DFT results

- Ni3(BO3)2 (Pnnm): PBE+U (remark: of the electrons alone, at long wavelengths) refractive index 1.97, birefringence 0.0560
- orthorhombic CuGeO3, on the r2SCAN+rVV10 structure: r²SCAN+rVV10 with independent particles and HSE06's gap, at long wavelengths refractive index 1.89, birefringence 0.156
- rock-salt NaCl (Fm-3m): HSE06 (remark: of the electrons alone, at long wavelengths) refractive index 1.54, birefringence 0.000 [experimental value: refractive index 1.544 (rocksalt, white light)]
- c-BAs, on the r2SCAN structure: r²SCAN with independent particles and HSE06's gap, at 589 nm refractive index 3.06, birefringence 0.000 [experimental value: refractive index 3.04 (at 908 nm, Fabry-Perot interference)]
- BaCuB2O5 (C2): PBEsol (remark: of the electrons alone, at long wavelengths) refractive index 2.04, birefringence 0.552
- Ba2TbNbO6 (I4/m): LDA (remark: of the electrons alone, at long wavelengths) refractive index 2.22, birefringence 0.0248
- scheelite-type EuWO4: B3LYP (remark: of the electrons alone, at long wavelengths) refractive index 1.94, birefringence 0.0205
- rocksalt EuSe: HSE06 (remark: of the electrons alone, at long wavelengths) refractive index 2.46, birefringence 0.000 [experimental value: refractive index 2.51 (at 589 nm)]
- SmScO3 (Pnma), on the r2SCAN+D4 structure: r2SCAN (remark: of the electrons alone, at long wavelengths) refractive index 2.11, birefringence 0.0574 [experimental value: SmScO3 (Pnma): refractive index 2.07 (film, ellipsometry at 400 nm)]
- BiMg2VO6 (Pnma): LDA (remark: of the electrons alone, at long wavelengths) refractive index 2.04, birefringence 0.140
- Na3AlF6 (P21/c): PBE+D3 (remark: of the electrons alone, at long wavelengths) refractive index 1.38, birefringence 0.00147 [experimental value: refractive index 1.3389 (cryolite, at 589 nm, anisotropic crystal), size of the birefringence 0.001 (cryolite, monoclinic, at 589 nm, maximum birefringence)]
- CsCl-type TlBr (Pm-3m): r²SCAN0 (remark: of the electrons alone, at long wavelengths) refractive index 2.24, birefringence 0.000 [experimental value: refractive index 2.338 (infrared)]
- CdSnP2 chalcopyrite: r²SCAN0 (remark: of the electrons alone, at long wavelengths) refractive index 2.99, birefringence 0.0307 [experimental value: refractive index 3.1 (chalcopyrite, at 1600 nm)]
- (NH4)6Sb4(SO4)3F12 (P3): r²SCAN+D3 (remark: of the electrons alone, at long wavelengths) refractive index 1.60, birefringence 0.00754
- BaNd2Ti3O10 (P21/m), on the r2SCAN+D4 structure: r2SCAN (remark: it relaxed far from the starting structure; of the electrons alone, at long wavelengths) refractive index 2.21, birefringence 0.0867
- BiTeI (P3m1): BLYP (remark: it relaxed far from the starting structure; of the electrons alone, at long wavelengths) refractive index 2.39, birefringence 1.31
- NaCl-type SrSe: r²SCAN+D3 (remark: of the electrons alone, at long wavelengths) refractive index 2.17, birefringence 0.000 [experimental value: refractive index 2.22 (at 589 nm)]
- CaTa2O6 (Pnma): r²SCANh (remark: of the electrons alone, at long wavelengths) refractive index 2.08, birefringence 0.163
- orthorhombic LaGaO3: HSE06 (remark: of the electrons alone, at long wavelengths) refractive index 2.09, birefringence 0.0286
- ordered Ba0.6Sr0.4TiO3 (C2/m): r²SCAN+D3 (remark: of the electrons alone, at long wavelengths) refractive index 2.42, birefringence 0.00261 [experimental value: Ba0.6Sr0.4TiO3 (alloy, Pm-3m): refractive index 2.25 (film, at 800 nm, Mn-doped)]
- magnesite (MgCO3) (R-3c): BLYP (remark: of the electrons alone, at long wavelengths) refractive index 1.65, birefringence 0.192 [experimental value: refractive index 1.634 (calcite type, geometric mean of ordinary (twice) and extraordinary indices), size of the birefringence 0.191 (magnesite, at 589 nm, uniaxial negative)]
- cubic BaZrO3 (Pm-3m): PBE+D3 (remark: of the electrons alone, at long wavelengths) refractive index 2.21, birefringence 0.000
- rocksalt RbF: PBE0 (remark: of the electrons alone, at long wavelengths) refractive index 1.40, birefringence 0.000 [experimental value: refractive index 1.398 (cubic, at 589 nm, 298 K)]
- Ca3Ga3TaSi2O14 (P321): r²SCAN0 (remark: of the electrons alone, at long wavelengths) refractive index 1.74, birefringence 0.0543